First-principles data

| Compound | Space group | System | Theory | Remark | Highest phonon wavenumber at q = 0 (without LO–TO splitting) [cm-1] | observed |
|---|---|---|---|---|---|---|
| SrCaLa4In2N2 | I4/mmm, tetragonal | - | r2SCAN | without LO-TO splitting | 372 | - |
| Hg5S2SeTe2 | I-4m2, tetragonal | - | Stillinger-Weber (force field) | without LO-TO splitting | 333 | - |
| Mg2Cd3ZnTe6 | P-4m2, tetragonal | - | r2SCAN | without LO-TO splitting | 286 | - |
| Sr2SiF8 | C2/m, monoclinic | +3% uniaxial strain along [001], other dimensions held | PBEsol | without LO-TO splitting | 780 | - |
| rocksalt tin(II) selenide | - | -3% uniaxial strain along [111] | LDA | without LO-TO splitting | 65 | - |
| PdRhIn2 | Fm-3m, cubic | - | PBEsol | without LO-TO splitting | 160 | - |
| CdBiSbF8 | Cm, monoclinic | - | HSE06+D3(BJ) | without LO-TO splitting | 550 | - |
| PbZn4SeTe4 | R3m, rhombohedral | on the lattice of CdZn4SeTe4 | PET-OMat-S (machine-learned potential) | without LO-TO splitting | 217 | - |
| gamma-indium monoselenide | R3m, rhombohedral | +3.38% shear strain between [1-100] and [11-20] | rVV10 | without LO-TO splitting | 211 | unstrained InSe (gamma (layered), R3m): highest zone-centre phonon 227 cm⁻¹ (Raman) |
| SrHN | Cmcm, orthorhombic | - | PET-MAD-S 1.6 (machine-learned potential) | without LO-TO splitting | 3222 | - |
| tantalum monoxide | R-3m, rhombohedral | at 8 GPa | vdW-DF3-opt1 | without LO-TO splitting | 376 | - |
| InPOS3 | P1, triclinic | - | MACE-MPA-0 (machine-learned potential) | without LO-TO splitting | 958 | - |